We ran PET-OMAD-S (machine-learned potential) on ZrTiO4 [I-4m2] and found that its average volume per atom is 12.7 Å³ per atom.
We ran SevenNet-l3i5 (machine-learned potential) on tetragonal scandium indium nitride Sc2InN3 [I4/mmm, tetragonal] and found that its average volume per atom is 12.0 Å³ per atom.
We ran PBE on bcc Fe [Im-3m, cubic] and found that its average volume per atom is 11.6 Å³ per atom. Experimentally, Fe (Im-3m) has a volume of 11.78 Å³/atom (298 K, diffraction).
When orthorhombic Hg4SSeTe2 [Amm2, orthorhombic] is calculated with PBEsol, the average volume per atom is 30.8 Å³ per atom.
When ZnSiN2 [P-6m2] is calculated with PBE+D3(BJ), the average volume per atom is 11.5 Å³ per atom.
We ran LDA on Ge2Al2Te5 [P-3m1] (+2.4% biaxial strain in the (0001) plane) and found that its average volume per atom is 26.4 Å³ per atom.
When monoclinic GeSi2O6 [C2, monoclinic] (+1% uniaxial strain along [100]) is calculated with PBE, the average volume per atom is 13.7 Å³ per atom.
We ran MACE-MPA-0 (machine-learned potential) on CdZn2O3 [P3m1] (+2% biaxial strain in the (0001) plane) and found that its average volume per atom is 14.1 Å³ per atom.
When monoclinic MnFeCo2 intermetallic [P2/m, monoclinic] (+1% uniaxial strain along [100]) is calculated with MEAM (force field), the average volume per atom is 11.4 Å³ per atom.
When Ba2OsH6 [Fm-3m] is calculated with PBEsol, the average volume per atom is 14.2 Å³ per atom.
We ran PBEsol on hexagonal cesium copper oxide Cs3CuO [P63/mmc, hexagonal] (+0.5% uniaxial strain along [1-100]) and found that its average volume per atom is 36.7 Å³ per atom.
When LiAgB2 [P-6m2] (at 6 GPa) is calculated with r2SCAN, the average volume per atom is 11.0 Å³ per atom.
When rhombohedral hafnium zirconium titanium nitride Hf2ZrTiN4 [R3m, rhombohedral] (+1% uniaxial strain along [11-20]) is calculated with PBEsol, the average volume per atom is 11.0 Å³ per atom.
We ran LDA on In3Ga2P3As2 [Imm2] (-1.5% biaxial strain in the (010) plane) and found that its average volume per atom is 23.1 Å³ per atom.
We ran PBEsol on orthorhombic GaAlB2Sb4 [Pmm2, orthorhombic] and found that its average volume per atom is 23.1 Å³ per atom.
We ran PBEsol on BaHfTi2O7 [Imma] (at 12 GPa) and found that its average volume per atom is 11.4 Å³ per atom.